Crystal & Space group & Case & Theory & Remark & Result & experiment \\
\hline
cesium copper iodide CsCu2I3 & Cmcm & - & vdW-DF2 & - & cell length a 11.600 Å; unit-cell edge length b 13.979 Å; unit-cell edge length c 5.865 Å & a = 10.505, b = 13.147, c = 6.072 Å (diffraction, on the paper's own axes) \\
barium nickel tantalate & P-3m1 & - & HSEsol & - & calculated Eg^dir 5.03 eV & - \\
strontium nitrate & Pa-3 & - & rev-vdW-DF2 & - & bulk modulus B0 36 GPa & bulk modulus = 33.7 GPa (at 293 K) \\
zinc-blende copper(I) fluoride & - & - & rVV10 & - & cell length a 4.858 Å & - \\
cubanite (Fe2CuS3) & - & - & B3LYP & - & spin magnetic moment μS on the iron atom 3.49 μ_B & ordered moment = 3.2 μB (orthorhombic cubanite, single crystal, for Fe, neutron diffraction) \\
tungsten oxide W10O29 & P2/m & - & r²SCAN+D3 & - & spin magnetic moment μS on the tungsten atom 0.00 μ_B & - \\
thorium oxytelluride & P4/nmm & structure relaxed at the r²SCAN level & B3LYP & it relaxed far from the starting structure & calculated Eg^dir 1.96 eV & optical gap = 1.45 eV (at an unstated temperature, by optical absorption, on a single crystal) \\
thorium oxyselenide & P4/nmm & - & BLYP & - & calculated Eg^dir 1.09 eV & band gap = 1.65 eV (single crystal, single-crystal optical absorption) \\
Ba2BiInS5 & Cmc21 & - & PBE0 & - & cell length a 4.170 Å; unit-cell edge length b 18.476 Å; unit-cell edge length c 12.907 Å & a = 4.253, b = 18.252, c = 12.685 Å (293 K, diffraction, on the paper's own axes) \\
1T-PtS2 & P-3m1 & - & RPBE & it relaxed far from the starting structure; the highest polar mode's & zone-center transverse-optic mode frequency ωTO 313 cm^-1 & - \\
cubic Laves phase V2Hf & - & - & r²SCAN+rVV10 & - & net magnetic moment μ 0.13 μB/atom & - \\
CsGdZnTe3 & Cmcm & - & r²SCANh & - & formation enthalpy -1.35 eV atom⁻¹ & - \\
NaCl-type lanthanum antimonide & - & - & revPBE+D3 & - & calculated Eg 0.00 eV & band gap = 0 eV (NaCl type, a metal, no gap) \\
Cu3Au-type Cu3Pd & - & - & optB86b-vdW & - & cell length a 3.689 Å & a = 3.65 Å (L1_2) \\
ZnEu2Ge2OS6 & P-421m & - & r²SCAN0 & - & spin magnetic moment μS on the europium atom 6.90 μ_B & - \\
L12 ZrRh3 & Pm-3m & - & vdW-DF2 & - & G_iso 87.1 GPa; polycrystalline Young's modulus E 224 GPa; Poisson coefficient ν in the isotropic approximation 0.283; C11 256 GPa; C12 130 GPa; C13 130 GPa & - \\
manganese tantalum oxide Mn3Ta2O8 & I41/a & - & PBE+U & - & mean atomic volume 12.5 Å³/atom & volume = 11.81 Å³/atom (100 K, diffraction) \\
B2 MgY & - & - & revTPSS & - & formation enthalpy -0.12 eV atom⁻¹ & formation enthalpy = -25.2 kJ/mol (powder) \\
diamond cubic silicon & Fd-3m & structure relaxed at the r²SCAN level & r²SCAN with independent particles and HSE06's gap, where absorption reaches 1 per μm & by direct transitions alone, 2.17 eV above the indirect gap & calculated Eg,opt 3.31 eV & band gap = 1.1 eV (crystalline) \\
normal spinel magnesium aluminate & - & - & RPBE & - & formation enthalpy -2.77 eV atom⁻¹ & formation enthalpy = -553.1 kcal/mol (spinel, 298.15 K, equilibrium) \\
B1 magnesium sulfide & - & - & GGA-PBEsol & without LO-TO splitting & top zone-centre optical mode 242 cm^-1 & highest zone-centre phonon = 240 cm⁻¹ (infrared spectroscopy) \\
cadmium telluromolybdate & P-421m & - & B3LYP & - & mean atomic volume 15.2 Å³/atom & volume = 14.07 Å³/atom (293 K, diffraction) \\
CeVO4 & I41/amd & - & rVV10 & - & formation enthalpy -3.17 eV atom⁻¹ & - \\
Sr4V2O21Se6 & Fdd2 & - & revPBE & it relaxed far from the starting structure & cell length a 12.401 Å; unit-cell edge length b 26.862 Å; unit-cell edge length c 13.675 Å & a = 12.158, b = 25.161 Å (single crystal, 296 K, single-crystal X-ray diffraction, on the paper's own axes) \\
thorium oxysulfide & P4/nmm & - & rVV10 & - & mean atomic volume 18.4 Å³/atom & volume = 17.66 Å³/atom (diffraction) \\
LiH & Fm-3m & - & optB86b-vdW & - & mean atomic volume 8.1 Å³/atom & volume = 8.16 Å³/atom (diffraction) \\
rock-salt cerium nitride & - & - & revPBE+D3 & - & cell length a 4.998 Å & a = 5.02 Å (NaCl type) \\
L12 PtFe3 & - & - & PET-OMATPES (a learned potential that was trained on r²SCAN), at its own relaxed structure and not DFT's & - & mean atomic volume 13.1 Å³/atom & volume = 12.97 Å³/atom (diffraction) \\
bismite (bismuth oxide) & - & - & BLYP & - & cell length a 6.032 Å; unit-cell edge length b 8.724 Å; unit-cell edge length c 7.713 Å; lattice parameter β 113.11 degrees & a = 5.849, b = 8.166, c = 7.51 Å (monoclinic alpha, P21/c setting, on the paper's own axes) \\
ytterbium silver germanide YbAgGe & P-62m & - & r²SCAN+D3 & - & mean atomic volume 20.2 Å³/atom & volume = 19.81 Å³/atom (diffraction) \\
D022 VNi3 & I4/mmm & - & MS2 & - & spin magnetic moment μS on the vanadium atom 0.00 μ_B; spin magnetic moment μS on the nickel atom 0.00 μ_B & - \\
CeWO4Cl & Pc & - & BLYP & - & net magnetic moment μ 0.04 μB/atom & - \\